{"formula": "MoAu5 intermetallic", "sg": "Cmmm", "xc": "SCAN+rVV10", "remark": "not the ground state", "net magnetization [Bohr magnetons per atom]": 0.5}
{"formula": "V4SnTe8", "sg": "F-43m", "xc": "r²SCAN", "net magnetization [Bohr magnetons per atom]": 0.6}
{"formula": "CdNiC2O6", "sg": "R-3", "case": "+2% (0001) biaxial strain, out-of-plane dimension fixed", "xc": "PBEsol", "net magnetization [Bohr magnetons per atom]": 0.2}
{"formula": "Cu4MnSe4", "sg": "I-42m", "xc": "r²SCAN", "net magnetization [Bohr magnetons per atom]": 0.4}
{"formula": "iron fluoride FeF4", "sg": "Cmmm", "xc": "MS0", "remark": "not the ground state", "net magnetization [Bohr magnetons per atom]": 0.0}
{"formula": "LiIn3Mn4Sn4", "sg": "I4mm", "xc": "PBEsol", "net magnetization [Bohr magnetons per atom]": 0.9}
{"formula": "lithium scandium manganese selenide Li2ScMnSe4", "sg": "P2/m", "xc": "PBEsol+SOC", "net magnetization [Bohr magnetons per atom]": 0.5}
{"formula": "Heusler Co2FeSi", "case": "+2.25% (001) biaxial strain, out-of-plane dimension fixed", "xc": "r²SCAN", "net magnetization [Bohr magnetons per atom]": 1.5, "measured": "unstrained Co2FeSi (L2_1, Fm-3m): saturation moment per atom 1.5 μB (ordered bulk samples)"}
{"formula": "CoAg7", "sg": "Fmmm", "xc": "HSE12s", "net magnetization [Bohr magnetons per atom]": 0.0}
{"formula": "SrMn2NAs", "sg": "Cmcm", "xc": "HSE06", "remark": "doubtful: it relaxed to a cell whose proportions differ from the given one's by over 8%", "net magnetization [Bohr magnetons per atom]": 0.0}
{"formula": "ruthenium gold bismuth oxide RuAuBi2O6", "sg": "R3", "xc": "AM05", "net magnetization [Bohr magnetons per atom]": 0.0}
{"formula": "ScMnPt2 intermetallic", "sg": "I4/mmm", "case": "with the lattice vectors of TiMnPt2", "xc": "HSE06", "net magnetization [Bohr magnetons per atom]": 1.1}
{"formula": "Mn2CoAl intermetallic", "sg": "F-43m", "case": "+1% axial strain in the [001] direction", "xc": "HSE06", "net magnetization [Bohr magnetons per atom]": 2.0, "measured": "unstrained Mn2CoAl (F-43m): saturation moment per atom 0.515 μB (polycrystal, 5 K, SQUID VSM magnetisation)"}
{"formula": "Co5Ir intermetallic", "sg": "C2/m", "xc": "PBEsol+SOC", "net magnetization [Bohr magnetons per atom]": 1.3}
{"formula": "ZrFe4Au intermetallic", "sg": "F-43m", "xc": "r²SCAN+rVV10", "net magnetization [Bohr magnetons per atom]": 1.5}
{"formula": "D03-ordered Fe3Al", "case": "biaxial ε∥ = +1.2%, (111) plane", "xc": "r²SCAN+SOC", "net magnetization [Bohr magnetons per atom]": 1.9, "measured": "unstrained Fe3Al (Fm-3m): saturation moment per atom 1.3 μB"}
{"formula": "Co4Al3Sn intermetallic", "sg": "P4/mmm", "case": "with the lattice vectors of Co4Al3Ge", "xc": "PBEsol+SOC", "net magnetization [Bohr magnetons per atom]": 0.1}
{"formula": "Mn3Ga2Al intermetallic", "sg": "Cmmm", "xc": "mBEEF", "net magnetization [Bohr magnetons per atom]": 1.4}
{"formula": "strontium chromium niobium oxide Sr2CrNbO6", "sg": "C2/m", "case": "P = 4 GPa", "xc": "HSE06", "remark": "not the ground state", "net magnetization [Bohr magnetons per atom]": 0.3}
{"formula": "Ti3RuAg4 intermetallic", "sg": "P4/mmm", "xc": "vdW-DF-cx", "net magnetization [Bohr magnetons per atom]": 0.1}
{"formula": "perovskite GdScO3", "case": "+3% axial strain in the [100] direction", "xc": "LDA+U", "net magnetization [Bohr magnetons per atom]": 1.4}
{"formula": "barium monoferrite (BaFe2S4)", "xc": "PBEsol+SOC", "net magnetization [Bohr magnetons per atom]": 0.0}
{"formula": "Mn7Pd", "sg": "Im-3m", "xc": "PBEsol", "net magnetization [Bohr magnetons per atom]": 1.3}
{"formula": "B2 MnPd", "case": "biaxial ε∥ = -1.2%, (001) plane", "xc": "r²SCAN", "remark": "not the ground state", "net magnetization [Bohr magnetons per atom]": 2.3}
{"formula": "erbium platinum antimonide ErPtSb", "sg": "F-43m", "xc": "HSE12", "net magnetization [Bohr magnetons per atom]": 1.0}
{"formula": "MnSi2", "sg": "Fm-3m", "xc": "r²SCAN", "net magnetization [Bohr magnetons per atom]": 0.7}
{"formula": "chromium tungsten fluoride CrWF6", "sg": "R-3", "xc": "PBEsol", "net magnetization [Bohr magnetons per atom]": 0.0}
{"formula": "VCr intermetallic", "sg": "Pm-3m", "case": "with the lattice vectors of VMo", "xc": "LDA", "net magnetization [Bohr magnetons per atom]": 0.0}
{"formula": "manganese cobalt phosphide MnCoP4", "sg": "P2/m", "case": "with the lattice vectors of MnRuP4", "xc": "TM", "net magnetization [Bohr magnetons per atom]": 0.2}
{"formula": "1T-VSe2", "sg": "P-3m1", "case": "-1.6% biaxial strain in the (0001) plane", "xc": "rVV10", "net magnetization [Bohr magnetons per atom]": 0.2}
{"formula": "ReRhCoSi", "sg": "F-43m", "case": "on the lattice of MnRhCoSi", "xc": "r²SCAN", "net magnetization [Bohr magnetons per atom]": 1.0}
{"formula": "Ba2GdTaO6", "sg": "Fm-3m", "case": "on the lattice of Ba2ScTaO6", "xc": "r²SCAN-L", "net magnetization [Bohr magnetons per atom]": 0.7}